{"compound": "Mo3ReS5Se3", "space_group": "P3m1", "system": "+2% uniaxial strain along [1-100]", "method": "PBE+D3(BJ)", "net spin moment [μB per atom]": 0.0}
{"compound": "BrF3", "space_group": "Cmc21", "system": "+1% biaxial strain in the (001) plane", "method": "vdW-DF-C09", "remark": "doubtful: it relaxed to a cell whose proportions differ from the given one's by over 8%", "atomic volume [Å³ per atom]": 15, "measured": "unstrained BrF3 (Cmc21): volume 16.07 Å³/atom (diffraction)"}
{"compound": "L12 TiPt3", "space_group": "Pm-3m", "system": "+0.5% biaxial strain in the (110) plane", "method": "PET-OMat-S (machine-learned potential)", "energy relative to the unstrained structure [meV atom⁻¹]": 0.982, "mean in-plane normal stress in the tension-positive convention [GPa]": 2.042}
{"compound": "TiNb3Al2C2", "space_group": "P-3m1", "system": "(0001) plane strained biaxially by +2%, remaining dimensions unchanged", "method": "PET-OMAD-S (machine-learned potential)", "energy relative to the unstrained structure [meV atom⁻¹]": 11.95, "mean in-plane normal stress in the tension-positive convention [GPa]": 6.465}
{"compound": "TiMoN2F4", "space_group": "Amm2", "method": "PW91", "remark": "doubtful", "harmonic average of the effective mass of holes over crystal directions [mₑ]": 0.658}
{"compound": "Ti2Ag", "space_group": "I4/mmm", "system": "on the lattice of Zr2Ag", "method": "LDA", "average nearest-neighbor distance ⟨dNN⟩ [angstrom]": 2.943, "average distance from the Ti site to its 12 nearest neighbors [angstrom]": 3.039}
{"compound": "Bi2SeTe2", "system": "2D sheet", "method": "LDA", "lowest zone-centre optic mode frequency (negative when imaginary) [cm^-1]": 40.25}
{"compound": "1T-HfSe2", "space_group": "P-3m1", "system": "at 3 GPa", "method": "PBE+D3(BJ)", "atomic volume [Å³ per atom]": 23}